Simulation summary

Compound  Space group  System  observed  Method  Remark  Result
K2NiF4-type Ba2ZrO4  -  Au_Zr center, 1 of 5 replaced  -  DD-r²SCANH  doubtful  calculated widest gap in the density of states around E_F 2.645 eV
In3Al2P5  C2  -  In3Al2P5 (alloy, P63mc): band gap = 2.23 eV (nanostructure, 300 K, photoluminescence)  LDA  -  calculated widest gap in the density of states around E_F 1.352 eV; calculated highest occupied to lowest unoccupied eigenvalue gap 1.352 eV
InP  -  -  band gap = 1.29 eV (298 K)  PBEsol  -  calculated widest gap in the density of states around E_F 0.568 eV; calculated highest occupied to lowest unoccupied eigenvalue gap 0.568 eV
beta-Ge3N4  P63/m  Ni substituting for Ge, 8.33% Ni  -  PBEsol  doubtful: the moment doesn't fit the electron count, so bands are partly filled on this k-mesh  calculated widest gap in the density of states around E_F 0.950 eV; calculated highest occupied to lowest unoccupied eigenvalue gap 0.000 eV
Ti3GeO8  P2  neutral O vacancy (site 2 of 4), 24-atom cell  -  HSEsol  -  calculated widest gap in the density of states around E_F 2.447 eV; calculated highest occupied to lowest unoccupied eigenvalue gap 2.447 eV
HfV2MoO10  Pmn21  Sn_V center (site 2 of 2), 1 of 4 replaced  -  r2SCAN  -  calculated widest gap in the density of states around E_F 1.881 eV; calculated highest occupied to lowest unoccupied eigenvalue gap 0.709 eV
CaBi2ZrO6  R3  -  -  r²SCAN+D3(BJ)  -  calculated widest gap in the density of states around E_F 3.608 eV; calculated highest occupied to lowest unoccupied eigenvalue gap 3.608 eV
KAsS3  P1  Cl_S center (2-fold site), 1 of 18 replaced  -  PBEsol0  -  calculated widest gap in the density of states around E_F 1.762 eV; calculated highest occupied to lowest unoccupied eigenvalue gap 1.740 eV; total magnetic moment per cell 1 Bohr magnetons; largest atomic spin magnetic moment 0.224 Bohr magnetons
Al6BP7  R3m  neutral V_P center (site 6 of 7), 42 atoms/cell  -  PBEsol  doubtful: the moment doesn't fit the electron count, so bands are partly filled on this k-mesh  calculated widest gap in the density of states around E_F 0.788 eV; calculated highest occupied to lowest unoccupied eigenvalue gap 0.000 eV
CsCrP2S7  C2  -  -  DD-RSH-CAM  -  calculated widest gap in the density of states around E_F 3.779 eV; calculated highest occupied to lowest unoccupied eigenvalue gap 3.779 eV; largest atomic spin magnetic moment 3.022 Bohr magnetons
ilmenite-type ZnSnO3  R-3  Ca substituting for Zn, 1 in 8  undoped ZnSnO3 (R-3): optical gap = 3.7 eV (at an unstated temperature, by optical absorption)  r2SCAN  -  calculated widest gap in the density of states around E_F 2.350 eV; calculated highest occupied to lowest unoccupied eigenvalue gap 2.350 eV
Sr2ZrTiO6  C2/m  Rb_Sr center, 1 of 6 replaced  -  PBEsol  -  calculated widest gap in the density of states around E_F 2.691 eV; calculated highest occupied to lowest unoccupied eigenvalue gap 0.000 eV
Sc5Al3N8  P2/m  P_N center (site 2 of 4), 1 of 16 replaced  -  HSE06  -  calculated widest gap in the density of states around E_F 0.754 eV; calculated highest occupied to lowest unoccupied eigenvalue gap 0.754 eV
Sc2Ga2AlN5  C2/m  neutral O interstitial, 30-atom cell  -  GLLB-SC  -  calculated widest gap in the density of states around E_F 3.275 eV; calculated highest occupied to lowest unoccupied eigenvalue gap 3.275 eV
WSSe  Pnnm  -  WSSe (P3m1): optical gap = 1.9 eV (film, 1 layer, 0 K, photoluminescence)  LDA  -  calculated widest gap in the density of states around E_F 0.934 eV; calculated highest occupied to lowest unoccupied eigenvalue gap 0.934 eV
wurtzite-stannite Cu2ZnSiS4  -  O_S center (site 2 of 3), 1 of 16 replaced  undoped Cu2ZnSiS4 (wurtz-stannite, Pmn21): band gap = 2.99 eV (indirect, E perpendicular to c, extrapolated to 0 K)  HISS  -  calculated widest gap in the density of states around E_F 3.288 eV; calculated highest occupied to lowest unoccupied eigenvalue gap 3.288 eV